Relaxed structures from a DFT study of N on O's site in PbZrO3 (Pbam)

They can include metastable forms and reference structures, such as a clean host or a free molecule. Learned potentials proposed many of the starting structures, and made any amorphous part.

A periodic cell (NO47Pb16Zr16, charge +3, net moment 2 μB), relaxed in HSE06 with forces of up to 0.14 eV/Å left:
80
Lattice="-5.9157 0 8.2202 5.9157 0 8.2202 0 11.8259 0" pbc="T T T"
O 0.313 2.646 1.86
O -0.199 9.05 1.883
N -0.295 5.544 2.148
O 0.686 6.31 2.161
O 0.022 11.781 2.479
O 1.815 4.423 4.004
Pb 1.176 1.286 4.124
O -1.316 1.805 4.113
Pb -1.886 4.259 4.085
O -1.62 7.647 4.122
O 1.378 10.015 4.128
Pb -1.112 10.37 4.059
Pb 1.858 7.631 4.313
O 0.014 11.799 5.777
O -3.023 5.993 5.923
O 2.978 0.021 5.968
O -2.929 0.03 6.146
Zr 1.451 4.453 6.063
Zr -4.296 10.353 6.111
Zr 4.411 1.448 6.175
Zr -1.499 1.487 6.159
O 3.217 3.145 6.239
O -0.024 5.87 6.176
O 2.9 5.996 6.165
Zr -1.394 7.387 6.151
Zr 1.579 10.403 6.213
O 0.226 2.833 6.32
O -2.724 3.12 6.333
Zr -4.445 4.414 6.255
O 2.825 8.758 6.298
O -3.029 8.792 6.411
O -0.088 8.946 6.424
Pb 1.805 7.317 7.997
Pb -4.685 1.323 8.059
Pb -1.54 4.509 8.079
Pb -4.118 7.461 8.085
Pb -1.15 10.359 8.104
O -1.1 1.185 8.222
O 4.751 1.169 8.219
Pb 1.25 1.658 8.214
Pb 4.091 4.415 8.157
O 1.717 4.55 8.213
O 4.264 7.172 8.235
Pb 4.787 10.239 8.163
O -4.704 10.613 8.22
O 1.188 10.745 8.218
O -4.041 4.76 8.317
O -1.797 7.01 8.277
O 2.825 8.869 10.014
O -0.099 8.999 10.039
O 0.311 2.728 10.147
O -2.57 3.161 10.138
O -3.156 8.598 10.132
O 3.255 3.164 10.178
Zr -4.325 4.056 10.223
Zr -1.476 1.392 10.263
Zr 4.398 1.451 10.268
Zr 1.388 4.497 10.271
O -0.198 5.779 10.324
Zr -1.299 7.523 10.251
Zr 4.287 7.588 10.262
Zr -4.338 10.306 10.274
Zr 1.55 10.434 10.277
O -2.963 0.004 10.384
O 2.945 0.068 10.414
O 2.806 6.038 10.552
O -0.023 11.794 10.694
Pb 1.196 1.578 12.247
O -1.264 1.838 12.337
O -1.707 7.441 12.285
O 1.379 10.055 12.326
O 1.6 4.183 12.363
Pb 1.815 7.263 12.433
Pb -1.068 10.417 12.446
Pb -1.61 4.234 12.483
O 0.008 11.799 14.094
O -0.009 5.832 14.305
Zr -1.348 7.331 14.381
O -0.113 8.959 14.525
O 0.212 2.816 14.601

A periodic cell (NO47Pb16Zr16, charge +2, net moment 1 μB), relaxed in HSE06 with forces of up to 0.31 eV/Å left:
80
Lattice="-5.9157 0 8.2202 5.9157 0 8.2202 0 11.8259 0" pbc="T T T"
O 0.333 2.624 1.857
O -0.205 9.093 1.897
Zr 1.45 4.2 2.015
N -0.408 5.444 2.105
O 0.606 6.344 2.143
Zr -1.431 7.42 2.065
O 0.029 11.789 2.491
Pb -1.881 4.3 4.025
O 1.788 4.422 4.026
Pb -1.106 10.326 4.025
Pb 1.17 1.309 4.08
O -1.307 1.817 4.107
O -1.597 7.629 4.123
O 1.375 9.992 4.121
Pb 1.83 7.567 4.352
O 0.028 11.802 5.81
O -3.015 5.986 5.911
O 3.005 11.821 5.957
O -2.915 0.014 6.139
Zr -1.502 1.485 6.139
Zr 1.434 4.463 6.103
O -0.002 5.894 6.117
Zr -4.3 10.355 6.132
Zr 4.415 1.448 6.179
O 3.195 3.112 6.234
Zr -4.448 4.417 6.209
O 2.936 5.959 6.16
Zr -1.389 7.368 6.183
Zr 1.584 10.396 6.186
O 0.209 2.837 6.346
O 2.815 8.738 6.301
O -2.753 3.089 6.368
O -3.037 8.787 6.396
O -0.103 8.951 6.418
Pb -4.678 1.391 8.091
Pb -1.626 4.416 8.143
Pb 4.106 4.418 8.127
Pb -4.137 7.434 8.072
Pb 1.883 7.404 8.136
Pb -1.125 10.372 8.089
O -1.121 1.198 8.223
O 4.747 1.161 8.217
Pb 1.223 1.658 8.209
O 1.724 4.54 8.221
O 4.274 7.205 8.23
Pb 4.771 10.188 8.208
O -4.709 10.613 8.221
O 1.225 10.689 8.217
O -4.041 4.771 8.3
O -1.809 7.008 8.277
O -0.061 8.966 10.044
O 0.282 2.74 10.129
O -2.63 3.191 10.149
O -3.141 8.613 10.114
O 2.882 8.81 10.06
O 3.252 3.158 10.184
Zr -1.306 7.524 10.247
Zr -1.505 1.427 10.261
Zr 4.405 1.456 10.259
Zr 1.366 4.511 10.269
O -0.232 5.766 10.325
Zr -4.33 10.297 10.266
Zr 1.605 10.375 10.272
O -2.972 0.02 10.401
O 2.974 0.04 10.418
O 2.764 6.048 10.544
O -0.008 11.798 10.669
Pb 1.181 1.524 12.212
O -1.271 1.834 12.328
O 1.593 4.168 12.349
O -1.724 7.417 12.274
O 1.402 10.062 12.324
Pb -1.691 4.225 12.441
Pb 1.877 7.345 12.371
Pb -1.052 10.441 12.415
O 0.024 11.817 14.042
O 0 5.844 14.336
Zr -1.348 7.33 14.357
O -0.122 8.967 14.516
O 0.196 2.828 14.633

A periodic cell (NO47Pb16Zr16, charge +1), relaxed in HSE06 with forces of up to 0.16 eV/Å left:
80
Lattice="-5.9157 0 8.2202 5.9157 0 8.2202 0 11.8259 0" pbc="T T T"
O 0.318 2.637 1.845
O -0.196 9.089 1.899
Zr 1.383 4.26 2.023
N -0.438 5.397 2.093
O 0.65 6.399 2.142
Zr -1.358 7.347 2.069
O 0.033 11.79 2.483
Pb -1.748 4.415 3.954
O 1.781 4.453 4.029
Pb -1.098 10.304 4.004
Pb 1.158 1.315 4.095
O -1.283 1.805 4.111
O -1.581 7.617 4.126
O 1.365 9.997 4.121
Pb 1.778 7.49 4.322
O 0.027 11.803 5.83
O -3.025 5.998 5.916
O 3.008 11.823 5.953
O -2.921 0.021 6.141
Zr -1.513 1.497 6.133
Zr 1.456 4.465 6.142
O -0.005 5.894 6.086
O 2.909 5.999 6.135
Zr -4.296 10.348 6.145
Zr 4.405 1.468 6.189
O 3.158 3.088 6.156
Zr -1.393 7.367 6.203
Zr 1.593 10.386 6.177
O 2.845 8.766 6.346
O 0.195 2.847 6.353
O -2.801 3.052 6.442
O -3.017 8.805 6.364
O -0.089 8.941 6.429
Pb -4.68 1.419 8.087
Pb -4.18 7.367 8.105
Pb 1.897 7.43 8.148
Pb -1.108 10.388 8.067
O -1.122 1.199 8.225
O 4.725 1.164 8.219
Pb 1.216 1.66 8.196
Pb -1.658 4.389 8.167
Pb 4.228 4.499 8.225
O 1.729 4.552 8.227
O 4.268 7.186 8.23
Pb 4.772 10.176 8.22
O -4.702 10.607 8.224
O 1.238 10.689 8.218
O -4.038 4.801 8.304
O -1.815 7.009 8.283
O -0.063 8.977 10.045
O 0.287 2.742 10.11
O -3.137 8.614 10.121
O 2.886 8.8 10.075
O -2.642 3.197 10.154
O 3.274 3.18 10.2
Zr -1.302 7.531 10.245
Zr -1.511 1.44 10.26
Zr 4.407 1.465 10.265
Zr 1.372 4.508 10.276
O -0.202 5.795 10.314
Zr -4.32 10.292 10.266
Zr 1.617 10.368 10.272
O -2.958 0.013 10.4
O 2.979 0.043 10.42
O 2.8 6.022 10.573
O -0.001 11.807 10.668
Pb 1.173 1.528 12.22
O -1.251 1.833 12.323
O 1.51 4.173 12.349
O -1.727 7.403 12.266
O 1.4 10.072 12.326
Pb -1.711 4.205 12.43
Pb 1.907 7.38 12.351
Pb -1.045 10.466 12.42
O 0.026 0.004 14.036
Zr -1.36 7.335 14.338
Zr 1.476 4.423 14.388
O -0.007 5.851 14.385
O -0.124 8.97 14.516
O 0.187 2.837 14.659

A periodic cell (NO47Pb16Zr16, net moment 1 μB), relaxed in HSE06:
80
Lattice="-5.9157 0 8.2202 5.9157 0 8.2202 0 11.8259 0" pbc="T T T"
O -0.167 8.977 1.8
O 0.252 2.75 1.864
N -0.029 5.88 2.325
O -0.038 11.801 2.416
Pb -1.818 4.48 3.915
Pb 1.669 7.215 4.011
Pb 1.126 1.443 4.068
O -1.328 1.814 4.106
O 1.671 4.074 4.109
O -1.675 7.749 4.117
O 1.31 10.039 4.111
Pb -1.12 10.382 4.185
O 0.006 0.009 5.806
O -2.934 5.895 5.812
O 2.965 5.913 5.784
O 0.053 5.947 5.987
O -2.923 11.804 6.033
O 2.973 11.816 6.035
Zr -1.539 1.484 6.15
Zr 4.371 1.472 6.152
Zr 1.434 4.429 6.159
Zr -1.403 7.354 6.16
Zr -4.365 10.386 6.16
Zr 1.56 10.356 6.152
O 0.166 2.846 6.406
O -2.808 3.052 6.44
O 3.145 3.091 6.37
O -3.181 8.705 6.377
O 2.8 8.765 6.444
O -0.202 9.014 6.379
O -1.163 1.179 8.22
O 4.727 1.209 8.215
Pb -4.738 1.529 8.159
Pb 1.185 1.533 8.198
Pb -1.758 4.359 8.176
Pb 4.181 4.409 8.243
O -4.139 4.731 8.229
O 1.788 4.714 8.214
O -1.779 7.088 8.206
O 4.132 7.062 8.221
Pb -4.132 7.476 8.214
Pb 1.769 7.479 8.185
Pb -1.18 10.261 8.21
Pb 4.745 10.275 8.172
O -4.723 10.644 8.216
O 1.166 10.675 8.21
O -2.692 3.112 10.049
O -3.13 8.749 10.031
O 2.767 8.785 9.997
O -0.173 8.989 10.015
O 0.251 2.771 10.092
O 3.228 3.164 10.111
Zr -1.54 1.424 10.266
Zr 4.373 1.447 10.268
Zr -4.43 4.358 10.262
Zr 1.398 4.471 10.257
Zr -1.42 7.385 10.293
Zr 4.419 7.465 10.274
Zr -4.381 10.347 10.287
Zr 1.522 10.384 10.272
O -3.007 0.034 10.403
O 2.895 0.062 10.399
O -0.054 5.864 10.372
O 2.901 5.948 10.638
O -0.034 11.799 10.631
O -2.969 5.928 10.654
Pb 1.119 1.533 12.272
O -1.321 1.812 12.321
O 1.642 4.099 12.319
Pb -1.808 4.421 12.337
O -1.53 7.73 12.325
O 1.316 10.006 12.328
Pb 1.803 7.404 12.433
Pb -1.116 10.313 12.381
O 0.005 11.823 14.071
O 0.033 5.934 14.263
Zr 1.437 4.447 14.37
Zr -1.435 7.363 14.356
O 0.181 2.839 14.59
O -0.203 9.013 14.599

A periodic cell (NO47Pb16Zr16, charge -1), relaxed in HSE06 with forces of up to 0.17 eV/Å left:
80
Lattice="-5.9157 0 8.2202 5.9157 0 8.2202 0 11.8259 0" pbc="T T T"
O 0.208 2.799 1.849
O -0.191 9.01 1.84
Zr 1.414 4.441 2.047
Zr -1.411 7.381 2.049
N -0.004 5.905 2.411
O -0.002 11.82 2.404
Pb -1.575 4.605 3.88
Pb 1.582 7.206 3.901
Pb 1.115 1.445 4.101
O -1.299 1.777 4.11
O 1.677 4.054 4.122
O -1.675 7.768 4.123
O 1.305 10.043 4.111
Pb -1.109 10.379 4.118
O -2.963 5.921 5.812
O 2.965 5.901 5.808
O 0.003 11.824 5.832
O 0.006 5.914 5.941
O -2.947 11.817 6.036
O 2.962 11.823 6.036
Zr -1.552 1.479 6.147
Zr 1.558 10.347 6.148
Zr 4.373 1.459 6.167
Zr 1.431 4.449 6.163
Zr -1.425 7.369 6.165
Zr -4.367 10.367 6.168
O 0.174 2.837 6.396
O 3.144 3.078 6.383
O -3.146 8.738 6.383
O -0.176 8.989 6.392
O -2.832 3.032 6.463
O 2.831 8.787 6.467
O -1.171 1.162 8.217
O 4.72 1.185 8.224
Pb 1.169 1.543 8.183
Pb -4.74 1.562 8.188
Pb -1.788 4.339 8.212
Pb 4.161 4.406 8.188
O 1.791 4.724 8.211
O -4.125 4.762 8.235
O -1.787 7.094 8.211
O 4.128 7.053 8.235
Pb -4.154 7.424 8.191
Pb 1.793 7.486 8.219
Pb -1.163 10.277 8.187
Pb 4.747 10.26 8.194
O -4.714 10.638 8.222
O 1.174 10.664 8.215
O 0.222 2.789 10.04
O -2.718 3.084 10.042
O 2.736 8.752 10.03
O -0.204 9.019 10.03
O 3.189 3.133 10.096
O -3.17 8.702 10.086
Zr -1.533 1.439 10.27
Zr 4.37 1.464 10.275
Zr 1.411 4.446 10.289
O -0.008 5.902 10.33
Zr -1.408 7.379 10.292
Zr -4.367 10.354 10.276
Zr 1.535 10.38 10.272
O 2.943 0.018 10.405
O -2.954 11.817 10.407
O -0.003 11.82 10.649
O -2.94 5.906 10.673
O 2.931 5.925 10.672
Pb 1.103 1.515 12.32
O -1.31 1.815 12.33
O 1.459 4.112 12.326
Pb -1.828 4.426 12.331
Pb 1.834 7.393 12.349
O -1.461 7.711 12.326
O 1.316 10.007 12.331
Pb -1.097 10.314 12.339
O 0.004 11.825 14.047
Zr 1.442 4.456 14.34
O 0.003 5.913 14.339
Zr -1.439 7.365 14.341
O 0.181 2.827 14.636
O -0.184 9 14.631

A periodic cell (NO47Pb16Zr16, charge +3), relaxed in HSE06 with forces of up to 0.13 eV/Å left:
80
Lattice="-5.9157 0 8.2202 5.9157 0 8.2202 0 11.8259 0" pbc="T T T"
O 0.361 2.587 1.867
O -0.202 9.079 1.885
N -0.395 5.47 2.113
O 0.557 6.268 2.149
O 0.018 11.783 2.509
O 1.786 4.409 4.022
Pb -1.119 10.344 4.044
Pb 1.205 1.297 4.098
O -1.312 1.85 4.108
Pb -1.885 4.209 4.091
O -1.606 7.626 4.122
O 1.383 9.991 4.123
Pb 1.866 7.628 4.347
O 0.015 11.803 5.778
O -3.021 6.006 5.928
O 2.986 0.022 5.97
O -2.922 0.034 6.129
Zr 1.44 4.47 6.085
Zr -4.302 10.367 6.121
Zr 4.429 1.439 6.178
Zr -1.481 1.481 6.154
Zr -4.444 4.429 6.239
O -0.019 5.87 6.172
O 2.928 5.976 6.17
Zr -1.382 7.372 6.164
Zr 1.577 10.41 6.202
O 0.239 2.833 6.34
O 3.233 3.148 6.281
O -2.692 3.151 6.283
O 2.811 8.742 6.273
O -3.029 8.797 6.438
O -0.103 8.958 6.416
Pb -4.671 1.347 8.082
Pb 4.068 4.372 8.148
Pb -1.582 4.481 8.113
Pb 1.847 7.355 8.091
Pb -4.094 7.485 8.067
Pb -1.131 10.36 8.109
O -1.122 1.206 8.221
O 4.76 1.182 8.22
Pb 1.237 1.67 8.223
O 1.731 4.544 8.226
O 4.285 7.211 8.229
Pb 4.783 10.194 8.188
O -4.704 10.63 8.223
O 1.212 10.719 8.217
O -4.065 4.74 8.309
O -1.794 7.004 8.282
O 2.877 8.864 10.036
O -0.072 8.97 10.044
O 0.293 2.745 10.148
O -3.144 8.616 10.11
O -2.611 3.182 10.153
O 3.275 3.177 10.165
Zr -4.394 4.109 10.235
Zr -1.492 1.419 10.263
Zr 4.413 1.448 10.26
Zr 1.373 4.521 10.276
O -0.244 5.758 10.331
Zr -1.308 7.525 10.251
Zr 4.363 7.517 10.278
Zr -4.341 10.306 10.271
Zr 1.58 10.409 10.277
O -2.981 0.026 10.398
O 2.958 0.067 10.424
O 2.711 6.108 10.496
O -0.023 11.798 10.681
Pb 1.196 1.554 12.234
O -1.281 1.841 12.337
O 1.659 4.184 12.343
O -1.714 7.453 12.278
O 1.392 10.056 12.33
Pb 1.83 7.294 12.404
Pb -1.061 10.421 12.42
Pb -1.644 4.233 12.464
O 0.016 11.806 14.059
O -0.003 5.833 14.287
Zr -1.338 7.326 14.372
O -0.103 8.956 14.533
O 0.23 2.817 14.585

A periodic cell (NO47Pb16Zr16, charge +5), relaxed in DD-RSH-CAM with forces of up to 0.17 eV/Å left:
80
Lattice="-5.9157 0 8.2202 5.9157 0 8.2202 0 11.8259 0" pbc="T T T"
O 0.24 2.669 1.887
O -0.108 9.141 1.961
N -1.332 5.076 2.107
O -0.326 5.801 2.1
O 0.124 11.817 2.51
O 1.752 4.562 3.989
Pb -1.122 10.563 4.023
Pb 1.14 1.341 4.107
O -1.3 1.696 4.143
O -1.68 7.55 4.095
Pb 1.894 7.724 4.11
O 1.486 10.031 4.12
Pb -1.848 4.101 4.505
O 0.088 11.816 5.809
Zr 1.419 4.503 6.049
O 3.088 11.754 6.04
O 3.185 3.097 6.116
Zr -1.378 7.404 6.105
O -2.846 11.772 6.127
Zr -1.476 1.411 6.224
O -2.79 5.771 6.169
O 0.061 5.96 6.24
O 2.763 8.668 6.201
Zr -4.286 10.389 6.163
Zr 1.6 10.392 6.173
O 0.169 2.908 6.273
O -2.766 3.025 6.312
O 3.019 5.889 6.296
O -3.143 8.659 6.31
O -0.096 8.944 6.423
Pb 4.132 4.407 7.73
Pb 1.788 7.351 7.887
Pb -4.745 1.456 8.033
Pb -1.664 4.634 8.009
Pb -1.06 10.297 8.144
Pb 4.825 10.386 8.064
O -1.075 1.218 8.238
O 4.757 1.172 8.202
Pb 1.254 1.809 8.185
O 1.74 4.409 8.209
O 4.267 7.438 8.242
Pb -4.05 7.504 8.176
O -4.675 10.574 8.216
O 1.266 10.61 8.219
O -1.757 7.125 8.318
O -4.096 4.763 8.387
O -0.124 9.101 10.134
O 0.177 2.863 10.171
O 2.984 2.884 10.232
Zr 4.423 7.83 10.227
O -3.132 8.608 10.186
Zr 1.592 10.475 10.246
Zr -1.465 1.407 10.251
Zr 4.366 1.491 10.265
O -2.699 3.112 10.291
Zr -4.422 4.08 10.251
Zr 1.405 4.367 10.27
O 3.505 5.709 10.316
O 0.117 5.962 10.304
Zr -1.184 7.521 10.276
O 2.69 8.718 10.261
Zr -4.265 10.386 10.278
O 3.152 11.703 10.441
O -2.853 11.812 10.384
O 0.121 0.072 10.669
Pb 1.22 1.546 12.267
O -1.205 1.806 12.337
Pb -1.705 4.144 12.322
O -1.675 7.463 12.284
O 1.407 10.048 12.35
O 1.714 4.309 12.376
Pb 1.834 7.69 12.407
Pb -1.035 10.393 12.396
O 0.098 0.036 14.133
Zr -1.494 1.415 14.356
Zr 1.427 4.516 14.441
O 0.021 5.919 14.424
Zr -1.351 7.405 14.376
O -0.162 9.05 14.433
O 0.171 2.908 14.631

A periodic cell (NO47Pb16Zr16, charge +4, net moment 1 μB), relaxed in DD-RSH-CAM with forces of up to 0.21 eV/Å left:
80
Lattice="-5.9157 0 8.2202 5.9157 0 8.2202 0 11.8259 0" pbc="T T T"
O 0.256 2.647 1.896
Zr 1.414 4.137 2.037
O -0.111 9.082 1.99
N -1.366 4.964 2.089
O -0.302 5.784 2.073
O 0.114 11.795 2.494
O 1.744 4.556 4.003
Pb -1.124 10.515 3.99
Pb 1.124 1.354 4.113
O -1.287 1.724 4.136
O -1.669 7.548 4.14
Pb 1.875 7.725 4.1
O 1.471 10.033 4.115
Pb -1.788 4.204 4.486
O 0.076 11.81 5.833
O 3.081 11.769 6.008
O 3.18 3.097 6.103
Zr 1.429 4.5 6.061
Zr -1.366 7.406 6.145
O -2.85 11.791 6.143
Zr -1.477 1.436 6.21
O 0.173 2.907 6.244
O -2.817 5.801 6.198
O 0.052 5.95 6.242
O 2.767 8.683 6.168
Zr -4.278 10.409 6.162
Zr 1.607 10.414 6.165
O -2.768 3.044 6.345
O -3.13 8.685 6.324
O 2.995 5.924 6.352
O -0.084 8.946 6.44
Pb 4.185 4.425 7.748
Pb 1.825 7.398 7.885
Pb -4.756 1.472 8.029
Pb -1.708 4.58 8.021
Pb -1.021 10.324 8.136
Pb 4.835 10.26 8.081
O 4.727 1.231 8.205
O -1.101 1.292 8.238
Pb 1.276 1.877 8.219
O 1.707 4.329 8.206
Pb -4.05 7.501 8.154
O 4.279 7.565 8.209
O -4.669 10.514 8.22
O 1.317 10.558 8.222
O -1.758 7.136 8.328
O -4.097 4.731 8.378
O -0.108 9.097 10.128
Zr -1.481 1.431 10.239
O 2.91 2.8 10.244
O 0.174 2.891 10.23
Zr 4.461 7.693 10.24
O -3.126 8.611 10.199
Zr 4.362 1.479 10.261
O -2.731 3.145 10.304
Zr 1.435 4.427 10.271
O 3.404 5.691 10.269
O 0.123 5.978 10.306
Zr -1.188 7.531 10.274
O 2.736 8.687 10.314
Zr -4.267 10.38 10.275
Zr 1.616 10.443 10.252
O -2.858 11.814 10.367
O 3.168 11.677 10.472
O 0.128 0.073 10.625
Pb 1.246 1.607 12.162
O -1.218 1.793 12.328
Pb -1.717 4.115 12.271
O -1.687 7.434 12.274
O 1.721 4.309 12.38
Pb 1.877 7.69 12.387
O 1.41 10.058 12.351
Pb -1.014 10.453 12.41
O 0.082 0.02 14.149
Zr -1.346 7.402 14.343
Zr -1.491 1.423 14.365
Zr 1.436 4.506 14.425
O -0.158 9.045 14.424
O 0.004 5.905 14.45
O 0.175 2.904 14.634

A periodic cell (NO47Pb16Zr16, charge +3, net moment 2 μB), relaxed in DD-RSH-CAM with forces of up to 0.26 eV/Å left:
80
Lattice="-5.9157 0 8.2202 5.9157 0 8.2202 0 11.8259 0" pbc="T T T"
O 0.235 2.689 1.981
O -0.216 9.019 2.045
N -0.001 5.922 2.123
O 1.199 6.19 2.124
O -0.001 11.773 2.432
Pb -1.866 4.192 3.938
Pb -1.102 10.298 3.928
Pb 1.079 1.285 4.105
O -1.293 1.745 4.125
O 1.83 4.325 4.051
O -1.671 7.554 4.149
O 1.334 10.094 4.136
Pb 1.855 7.779 4.183
O -0.006 11.806 5.897
O 2.975 0.008 6.029
Zr 1.447 4.442 6.061
O -3.012 6.011 6.134
Zr -4.297 10.373 6.123
O -2.963 0.048 6.223
Zr 4.38 1.419 6.16
Zr -1.517 1.463 6.156
O 3.22 3.145 6.247
Zr -1.365 7.374 6.155
O 2.783 8.759 6.244
Zr 1.566 10.44 6.201
O 0.198 2.863 6.32
O -2.717 3.127 6.272
O 0.015 5.888 6.259
O -3.069 8.761 6.296
O 2.936 5.949 6.368
O -0.095 8.93 6.431
Pb -4.776 1.35 7.907
Pb -1.629 4.474 7.927
Pb -4.092 7.394 7.941
Pb 1.778 7.384 7.867
Pb 4.035 4.347 8.12
Pb 4.807 10.065 8.093
Pb -1.11 10.335 8.054
O -1.132 1.293 8.233
O 4.684 1.348 8.22
Pb 1.203 1.782 8.211
O 1.692 4.343 8.233
O 4.284 7.508 8.208
O -4.697 10.438 8.22
O 1.204 10.61 8.234
O -4.071 4.548 8.28
O -1.792 7.161 8.299
Zr -1.513 1.351 10.245
Zr 4.383 1.407 10.24
O 0.293 2.764 10.242
O -2.565 3.132 10.234
Zr -4.312 3.99 10.222
Zr 4.24 7.548 10.242
O -0.154 9.069 10.15
Zr -4.336 10.316 10.237
O 3.206 3.09 10.282
Zr 1.363 4.548 10.267
O -0.138 5.867 10.319
Zr -1.295 7.548 10.262
O -3.142 8.653 10.299
O 2.776 8.852 10.253
Zr 1.54 10.436 10.268
O -2.971 11.813 10.341
O 2.926 5.947 10.405
O 2.916 0.06 10.455
O -0.005 0.013 10.672
Pb 1.205 1.581 12.091
O -1.305 1.77 12.342
O 1.677 4.303 12.347
O -1.719 7.416 12.303
Pb -1.659 4.102 12.4
O 1.305 10.128 12.354
Pb -1.031 10.369 12.416
Pb 1.885 7.356 12.467
Zr -1.358 7.301 14.346
O 0.02 11.824 14.273
Zr 1.451 4.402 14.417
O 0.035 5.885 14.387
O 0.194 2.831 14.543
O -0.149 8.968 14.45

A periodic cell (NO47Pb16Zr16, charge +2, net moment 1 μB), relaxed in DD-RSH-CAM:
80
Lattice="-5.9157 0 8.2202 5.9157 0 8.2202 0 11.8259 0" pbc="T T T"
O 0.336 2.588 2.033
Zr 1.426 4.185 2.03
N -0.421 5.412 2.043
Zr -1.416 7.361 2.026
O -0.207 9.08 2.022
O 0.583 6.295 2.064
O 0.019 11.766 2.411
Pb -1.167 10.271 3.807
Pb 1.146 1.302 3.914
Pb -1.883 4.191 4
O 1.79 4.508 4.05
O -1.262 1.703 4.132
O -1.597 7.472 4.12
O 1.361 10.089 4.123
Pb 1.826 7.718 4.161
O 3.014 11.813 6.032
Zr -1.495 1.468 6.144
Zr 1.429 4.468 6.071
Zr -1.372 7.363 6.134
Zr -4.295 10.374 6.144
O -0.038 11.726 6.136
Zr 4.396 1.418 6.162
O 3.19 3.118 6.183
O 2.796 8.707 6.201
Zr 1.604 10.422 6.16
O -2.917 0.013 6.282
O 0.187 2.871 6.302
O -2.764 3.076 6.279
O -2.933 5.914 6.258
O 0.035 5.901 6.266
O -3.008 8.792 6.342
O 2.964 5.919 6.448
O -0.072 8.9 6.382
Pb -1.091 10.39 7.838
Pb -4.733 1.429 7.932
Pb -1.707 4.489 7.925
Pb -4.052 7.401 7.94
Pb 1.829 7.442 7.941
Pb 4.074 4.38 7.976
Pb 4.814 10.052 8.147
O -1.177 1.413 8.248
O 4.69 1.371 8.222
Pb 1.174 1.833 8.181
O 1.666 4.28 8.238
O 4.299 7.539 8.23
O -4.678 10.43 8.234
O 1.336 10.409 8.231
O -4.094 4.553 8.313
O -1.749 7.19 8.316
Zr -1.528 1.425 10.238
Zr 4.388 1.444 10.23
Zr -4.304 10.316 10.24
Zr 1.593 10.411 10.231
O 0.267 2.767 10.264
O -2.679 3.147 10.348
O 3.202 3.095 10.346
Zr 1.362 4.564 10.26
O -0.198 5.814 10.339
Zr -1.285 7.535 10.274
O -3.135 8.631 10.309
O -0.008 8.944 10.335
O -2.991 0.04 10.396
O 3.006 0.008 10.437
O 2.762 6.075 10.375
O 2.896 8.822 10.403
O 0.021 11.818 10.613
Pb 1.188 1.596 12.089
Pb 1.893 7.561 12.09
O -1.249 1.745 12.343
Pb -1.703 4.123 12.311
O -1.752 7.321 12.306
O 1.647 4.289 12.351
O 1.369 10.171 12.365
Pb -0.973 10.447 12.356
O 0.047 0.006 14.257
Zr -1.351 7.334 14.325
Zr 1.434 4.447 14.394
O -0.008 5.865 14.481
O -0.118 8.956 14.468
O 0.188 2.854 14.582

A periodic cell (NO47Pb16Zr16, charge +1), relaxed in DD-RSH-CAM:
80
Lattice="-5.9157 0 8.2202 5.9157 0 8.2202 0 11.8259 0" pbc="T T T"
O 0.325 2.615 2.027
Zr 1.373 4.263 2.041
N -0.442 5.391 1.985
Zr -1.339 7.313 2.022
O -0.187 9.077 2.018
O 0.644 6.368 2.106
O 0.025 11.768 2.39
Pb -1.769 4.455 3.819
Pb -1.149 10.272 3.795
Pb 1.121 1.334 3.908
O -1.245 1.64 4.13
O 1.768 4.5 4.065
O -1.555 7.439 4.13
Pb 1.799 7.686 4.118
O 1.341 10.097 4.127
O 3.013 11.811 6.021
Zr -1.516 1.495 6.127
O 3.159 3.094 6.139
Zr 1.433 4.463 6.103
Zr 4.386 1.43 6.173
O -2.945 5.906 6.222
Zr -1.381 7.365 6.169
O 2.812 8.726 6.223
Zr -4.276 10.351 6.164
Zr 1.6 10.418 6.158
O -0.046 11.723 6.156
O -2.919 0.011 6.282
O 0.164 2.873 6.301
O 0.059 5.925 6.271
O -2.993 8.791 6.291
O -2.854 3.011 6.411
O 2.967 5.937 6.431
O -0.061 8.891 6.419
Pb -1.082 10.435 7.849
Pb -4.722 1.436 7.937
Pb 1.828 7.443 7.902
Pb 4.16 4.399 8.013
Pb -1.739 4.455 7.979
Pb -4.129 7.271 7.956
O 4.668 1.378 8.223
Pb 1.168 1.812 8.169
O 1.67 4.294 8.238
O 4.306 7.546 8.233
Pb 4.81 10.013 8.157
O -4.672 10.438 8.236
O 1.342 10.439 8.239
O -1.17 1.393 8.252
O -4.063 4.682 8.337
O -1.785 7.162 8.325
Zr -1.528 1.437 10.24
Zr 4.385 1.463 10.242
O 0.284 2.755 10.234
Zr -4.298 10.324 10.236
Zr 1.598 10.403 10.241
O 3.245 3.139 10.327
O -2.671 3.17 10.323
Zr 1.355 4.549 10.257
O -0.172 5.832 10.306
Zr -1.287 7.541 10.272
O -3.131 8.639 10.339
O -0.007 8.947 10.31
O -2.985 0.045 10.389
O 2.998 0.024 10.437
O 2.91 8.828 10.419
O 2.828 6.004 10.491
O 0.022 11.822 10.623
Pb 1.188 1.599 12.101
Pb 1.935 7.585 12.116
O -1.231 1.763 12.34
Pb -1.732 4.117 12.326
O 1.52 4.26 12.342
O -1.733 7.29 12.3
O 1.367 10.175 12.372
Pb -0.959 10.463 12.392
O 0.046 0.017 14.226
Zr 1.46 4.426 14.342
Zr -1.353 7.323 14.314
O 0.015 5.877 14.53
O -0.126 8.958 14.463
O 0.164 2.875 14.636
